DFT results

GeO2 (I41/amd) / rigid-ion Morse (force field) / volume 10.2 Å³ per atom [observed: GeO2 (P42/mnm): volume 9.20 Å³/atom (diffraction)]
Ti2NiAu (P4mm), -1.2% biaxial strain parallel to (100) / DFT-LDA / volume 14.1 Å³ per atom
SiGe (P2_1), uniaxial [100] strain of -3% / r2SCAN meta-GGA / volume 19.1 Å³ per atom
Zr3In2Ga (P4/mmm) / OFR2 / volume 20.4 Å³ per atom
Pt4Ni (I4/m) / r2SCAN meta-GGA / volume 14.5 Å³ per atom
BeZn5Te6 (P3m1) / DFT (PBEsol) / volume 26.9 Å³ per atom
AgIBr6 (Fm-3m) / DFT (PBEsol) / volume 38.6 Å³ per atom
Li3Tl (Fm-3m), pressure: 3 GPa / BEEF-vdW / volume 16.8 Å³ per atom [observed: Li3Tl (Fm-3m) at ambient pressure: volume 18.55 Å³/atom (diffraction)]
Ca4Au4AsP3 (Imm2) / PET-OMat-S (machine-learned potential) / volume 21.6 Å³ per atom
InAl2 (C2/m) / DFT (PBEsol) / volume 19.4 Å³ per atom
ScRhNi2 (P4/mmm) / DFT-LDA (remark: doubtful) / volume 12.6 Å³ per atom
SrCa2Ga4 (Immm), +3.6% biaxial strain parallel to (001) / r2SCAN meta-GGA / volume 27.4 Å³ per atom